{"formula": "NpNbO4", "sg": "C2/c, monoclinic", "xc": "r2SCAN meta-GGA", "net magnetic moment μ [μ_B/atom]": 0.00}
{"formula": "ScInTe3", "sg": "Cmc21, orthorhombic", "xc": "r2SCAN+rVV10", "net magnetic moment μ [μ_B/atom]": 0.00}
{"formula": "BaSbAs2", "sg": "C2/m", "xc": "optB86b-vdW", "net magnetic moment μ [μ_B/atom]": 0.00}
{"formula": "CuRuO4", "sg": "Pnc2", "xc": "HSE06 hybrid DFT", "net magnetic moment μ [μ_B/atom]": 0.00}
{"formula": "LaRuSi3", "sg": "I4mm, tetragonal", "xc": "r2SCAN meta-GGA", "net magnetic moment μ [μ_B/atom]": 0.00}
{"formula": "Ca2Cu2Si", "sg": "Immm, orthorhombic", "xc": "r2SCAN meta-GGA", "net magnetic moment μ [μ_B/atom]": 0.00}
{"formula": "LaMn2Si2", "sg": "I4/mmm, tetragonal", "xc": "DFT (PBEsol)", "remark": "the magnetic order is undecided", "net magnetic moment μ [μ_B/atom]": 0.00, "measured": "net moment = 0.688 μB/atom (give or take 0.08, the ferromagnetic component of a canted order, at 3 K, by neutron diffraction, on a powder)"}
{"formula": "Gd3MoO7", "sg": "P212121, orthorhombic", "xc": "r2SCAN+U", "net magnetic moment μ [μ_B/atom]": 0.00}
{"formula": "LiHC2O2", "sg": "P-1, triclinic", "xc": "r2SCAN+rVV10", "net magnetic moment μ [μ_B/atom]": 0.00}
{"formula": "Ba2VO4", "sg": "P21/c, monoclinic", "xc": "r2SCAN+U", "remark": "the magnetic order is undecided", "net magnetic moment μ [μ_B/atom]": 0.14}
{"formula": "LaBi3Te6", "sg": "P21/m, monoclinic", "xc": "r2SCAN+rVV10", "net magnetic moment μ [μ_B/atom]": 0.00}
{"formula": "GdMg5Sb4", "sg": "P-3m1, trigonal", "xc": "r2SCAN meta-GGA", "net magnetic moment μ [μ_B/atom]": 0.74}